Task: estimate the DFT (r2SCAN) result for the (001) surface of MoSi2-type Hf2Cu in I4/mmm (11.2 Å film).
Answer: density of states within about 0.2 eV of the Fermi level 1.722 states/eV per atom

Task: estimate the rigid-ion Morse (force field) result for Mg1 O2 Sr1 in Pnma, #62.
Answer: volume 14.1 Å³ per atom

Q: What does DFT-LDA give for the point defect P_Zn[0] in chalcopyrite-type zinc silicon phosphide (relative to the pure elements, supercell of 32 atoms) (remark: doubtful)?
A: The formation energy is 2.94 eV.

Q: What does DFT (r2SCAN) give for the point defect Si_P in cadmium diphosphide (CdP₂) in I4₁22, #98 (1 of 16 replaced)?
A: The lattice constant a is 7.774 Å, the lattice constant c is 4.488 Å, the mean distance from the doped site to its 2 nearest neighbours is 2.264 Å and the change in volume per atom is 0.632 %.

Task: estimate the DFT (PBEsol) result for the (001) surface of Co in Fm-3m (10.4 Å film).
Answer: magnetic moment 1.71 μB per atom

Q: What does rVV10 give for zinc tungstate (ZnWO₄) in C2/c, #15?
A: The formation energy is -2.07 eV per atom.
Experiment gives ZnWO4 (P2/c) a formation enthalpy of -1231 kJ/mol (298 K, Kubaschewski's thermochemical tables).

Q: What does PBE+D3(BJ) give for the point defect N_S in Ga4 S1 Se2 Te1 in P3m1, #156 (1 of 4 replaced)?
A: The lattice constant a is 3.767 Å, the lattice constant c is 15.78 Å, the mean distance from the doped site to its 3 nearest neighbours is 1.964 Å and the change in volume per atom is -3.620 %.

Task: estimate the DFT (PBEsol) result for a neutral Bi vacancy in Bi2O2Se in I4/mmm (25-atom cell, from the pure elements).
Answer: formation energy 4.46 eV

Task: estimate the BLYP result for a (110)-oriented Co₂CrSi Heusler alloy surface (6.0 Å thin film) (remark: doubtful: it includes the strain energy of another functional's geometry).
Answer: surface energy 1.62 J/m²

Q: What does HSE06@PBE give for a (11-20)-oriented surface of lithium hexafluorohafnate (Li₂HfF₆) in P-31m, #162 (5.0 Å thin film)?
A: The calculated band gap is 9.20 eV.

Task: estimate the revPBE result for a (0001)-oriented corundum-type gallium oxide surface (9.1 Å thin film).
Answer: calculated smallest direct gap 2.766 eV
Experiment gives bulk Ga2O3 (corundum, R-3c) a smallest direct gap of 5.32 eV.

Task: estimate the DFT (r2SCAN) result for a (100)-oriented Ge1 Pd1 Ru1 Si1 surface in P2₁, #4 (14.4 Å thin film).
Answer: mean distance to the nearest neighbour 2.469 Å, distance between the film's outermost nuclei 13.13 Å and shortest distance between two atoms 2.358 Å